DyCu2Si2 (space group I4/mmm, no. 139)
functional: DFT (r2SCAN)
bulk modulus: 127 GPa

BaSrCu12O8 (space group P3121, no. 152)
functional: r2SCAN+U
bulk modulus: 57 GPa

palladium(IV) oxide (PdO2) (space group Pbcn, no. 60)
functional: r2SCAN+rVV10
bulk modulus: 151 GPa

BaAgP (space group P63/mmc, no. 194)
functional: r2SCAN+rVV10
bulk modulus: 59 GPa

HfSnS3 (space group P21/c)
functional: DFT (r2SCAN)
bulk modulus: 37 GPa

Li4NiH4 (space group P42/n, no. 86)
functional: DFT (r2SCAN)
bulk modulus: 34 GPa

Zr6TaN7 (space group R-3)
functional: DFT (r2SCAN)
bulk modulus: 274 GPa

fcc iridium (space group Fm-3m, no. 225)
functional: DFT (r2SCAN)
bulk modulus: 379 GPa
experimental value: bulk modulus = 339 GPa (fcc, high-pressure powder XRD)